Simulation summary

When Sn (I41/amd) is measured, the volume is 27.06 Å³/atom (298 K, diffraction). Calculations on Sn (No. 194) with DFT (PBE) yield a volume of 36 Å³ per atom. Calculations on TiTaO4 (No. 36) with DFT (PBE) yield a volume of 13 Å³ per atom.